Within HSE06@PBE, zinc-blende indium(III) phosphide (space group F-43m) is found to have a calculated lowest direct band-gap energy E_dir of 1.377 eV. As measured, it has a band gap of 1.42 eV. Within WC, HfTi2VO8 (space group P-4m2) (remark: doubtful: it includes the strain energy of another functional's geometry) is found to have an E_form of -2.98 eV per atom. ordered CdS0.5Te0.5 (space group P3m1) was studied in Stillinger-Weber (force field), where its mean atomic volume equals 29.1 Å³/atom. Gd2TiAlO6 (space group P4/mmm) was studied in PBEsol, where its highest spin magnetic moment among all atomic sites equals 6.556 μ_B. Within MEAM (force field), face-centered cubic palladium (-2% biaxial strain in the (001) plane) is found to have an E(ε) − E(0) of 6.115 meV atom⁻¹ and an average in-plane normal stress (+ tensile, − compressive) of -3.529 GPa. Within revPBE, IrO2 (space group P42/mnm) (remark: doubtful: it includes the strain energy of another functional's geometry) is found to have an E_form of -0.62 eV per atom. As measured, it has a formation enthalpy of -242.7 kJ/mol, or -0.8385 eV/atom (298.15 K). copper indium sulfide (space group P63/mmc) was studied in r2SCAN+D4 (remark: without LO-TO splitting), where its highest phonon wavenumber at q = 0 (without LO–TO splitting) equals 449 cm-1. When CuInS2 (I-42d) is measured, the highest zone-centre phonon is 328 cm⁻¹ (infrared spectroscopy). A 2D slab of vanadium(III) bromide (+1.5% biaxial strain in its plane) was studied in PBEsol, where its calculated electronic band gap equals 0.00 eV.